Simulation summary

Calculations on TiCoPdSn [F-43m] (at 15 GPa) with PBE+SOC yield a calculated band gap of 0.00 eV.

With PBE+U, we obtain for Tl2MnCrF7 [Imma] a largest spin moment on one atom of 4.680 μB.

With GFN1-xTB (tight binding), we obtain for Mo1 S4 Ti1 [P6̄m2, no. 187] (+0.75% strain applied along the [11̄00] axis) (remark: doubtful: it relaxed to a cell whose proportions differ from the given one's by over 8%) an energy relative to the unstrained cell of 0.405 meV/atom and a uniaxial stress, positive in tension of 0.899 GPa.

Calculations on Sr2InTaO6 [P4/mmm] with HSE06 yield a calculated smallest direct gap of 3.747 eV. Measurements on Sr2InTaO6 (P21/c) find a band gap of 3.84 eV (powder, diffuse reflectance).

With PBE, we obtain for Ti3PtS8 [R-3m] a calculated band gap of 0.16 eV.

Calculations on W2Mo2BP [P21] (+1% uniaxial strain along [100]) with PET-MAD-S 1.6 (machine-learned potential) yield a volume of 14.1 Å³/atom.

Calculations on S1 Se1 Ti1 [P6₃mc, no. 186] (using the MoSSe cell parameters) with PBE+D3(BJ) yield a density of states within about 0.2 eV of the Fermi level of 0.401 states/eV per atom.

With LDA, we obtain for WMoN [R3m] (on the lattice of TaMoN) a density of states within about 0.2 eV of the Fermi level of 0.569 states/eV per atom and a mean Fermi velocity of 4.020 10⁵ m/s.

With PBE, we obtain for LuAP (LuAlO₃) [R3c, no. 161] a lowest optical phonon at the zone centre (negative if imaginary) of 116.9 cm⁻¹.

With PBE+D3(BJ), we obtain for Se [P3121] (-0.75% biaxial strain in the (0001) plane) a strain normal to the (0001) plane of 0.414 %.

Calculations on Ga1 In4 P5 [Imm2, no. 44] (+1.5% strain applied along the [001] axis) with PBE yield a mean electron mass of 0.04 m_e.

With r2SCAN, we obtain for Mg1 O3 Zn2 [Cm, no. 8] (under biaxial strain of +2.4% in the (100) plane) a mean electron mass of 0.25 m_e.

Calculations on Bi1 Cl16 Nb2 Sb1 [C2, no. 5] (+2% strain applied along the [010] axis) with PBE+D3(BJ) yield a lattice constant a of 12.37 Å, a lattice constant b of 15.34 Å, a lattice constant c of 7.329 Å, a density of 3.116 g/cm³, a mean distance to the nearest neighbour of 2.385 Å and a shortest distance from Sb to its first shell of neighbours of 2.378 Å.

With MACE-MPA-0 (machine-learned potential), we obtain for Mn5Cu3 [I4/mmm] (remark: not the ground state) an elastic constant C44 of 93.03 GPa, a Poisson's ratio (Hill average) of 0.293, a longitudinal speed of sound in a polycrystal of 4.972 km/s, a transverse speed of sound in a polycrystal of 2.691 km/s and an elastic Debye temperature of 383.2 K.

Calculations on Br2 Cl1 Cu1 K2 [P3m1, no. 156] with PET-OMat-S (machine-learned potential) yield a volume of 28.7 Å³/atom.

Calculations on C4 Mo3 Si2 Ti3 [P3̄m1, no. 164] with PBE yield a lattice constant a of 3.066 Å, a lattice constant c of 17.61 Å, a density of 6.203 g/cm³ and a mean distance to the nearest neighbour of 2.208 Å.

Calculations on O4 Si1 Sn1 [P2₁, no. 4] (+3% strain applied along the [010] axis) with PBE yield a lattice constant a of 5.284 Å, a lattice constant b of 5.002 Å, a lattice constant c of 7.719 Å, a density of 3.432 g/cm³, a mean distance to the nearest neighbour of 1.744 Å and a shortest distance from O to its first shell of neighbours of 1.630 Å.

With revPBE, we obtain for VCo3N [Pm-3m] a density of states within about 0.2 eV of the Fermi level of 1.019 states/eV per atom, a spin polarisation near the Fermi level of 35.85 % and a largest spin moment on one atom of 1.387 μB.

With r2SCAN+rVV10, we obtain for Nb2 Si5 Ta8 [C2/m, no. 12] a volume of 17.4 Å³/atom.

With WC, we obtain for Mg4 O8 Ti1 Zr1 [C2/m, no. 12] (remark: doubtful) a hole mass (harmonic mean over directions) of 1.786 m_e.

Calculations on ilmenite LN with GW (G0W0@PBE) yield a calculated band gap of 5.74 eV. As measured, LiNbO3 (R3c) has a band gap of 4.0 eV (approximate value).

Calculations on Au1 Cu1 Pd1 [P2/m, no. 10] (applied [100]–[010] shear of +1.2%) with MACE-MPA-0 (machine-learned potential) yield an energy relative to the unstrained cell of 0.401 meV/atom and a shear stress of 0.693 GPa.

Calculations on Ge1 O6 Si2 [C222, no. 21] (under biaxial strain of +1% in the (100) plane) with rigid-ion Morse (force field) yield a volume of 15.0 Å³/atom.

Calculations on Al2 La1 O6 Y1 [R32, no. 155] (under biaxial strain of -0.75% in the (101̄0) plane) with PBE yield an energy relative to the unstrained cell of 1.402 meV/atom and a mean in-plane stress, positive in tension of -2.890 GPa.